With SevenNet-0 (machine-learned potential), we obtain for ordered Al1.5Ga0.5S2Se in No. 8 an E_form of -0.92 eV per atom. Calculations on Ti2TaNb3 in P3m1 (on the lattice of Ti2TaW3) with PBEsol yield a (ρλ)_c of 5.546 10⁻¹⁶ Ω m². With PBEsol, we obtain for Ta2Ti2CN3 in No. 6 a longitudinal wave velocity of the polycrystalline aggregate of 7.215 km s⁻¹, a transverse wave speed cT in a polycrystalline solid of 4.175 km s⁻¹ and a Debye temperature from elastic constants of 634.3 K. With r²SCAN+SOC, we obtain for V5Pd in Cmmm (at 1.5 GPa) an average volume per atom of 13.3 Å³ per atom. With WC+SOC, we obtain for MgLu3C in Pm-3m (on the lattice of MgY3C) a density of states N(E) averaged over approximately EF ± 0.2 eV of 1.136 states/eV per atom. With HSE12, we obtain for Mg3N2 in No. 194 ((0001) in-plane biaxial strain of -2.25%, no out-of-plane cell relaxation) a theoretical E_gap of 3.15 eV. When unstrained Mg3N2 (Ia-3) is measured, the band gap is 2.8 eV. With PET-OMat-S (machine-learned potential), we obtain for Ti2Co3Al in No. 65 a lowest optical phonon frequency at Γ (imaginary shown as negative) of 145.9 cm^-1. Calculations on BaCaN4 in C2 with r2SCAN yield an average volume per atom of 15.5 Å³ per atom.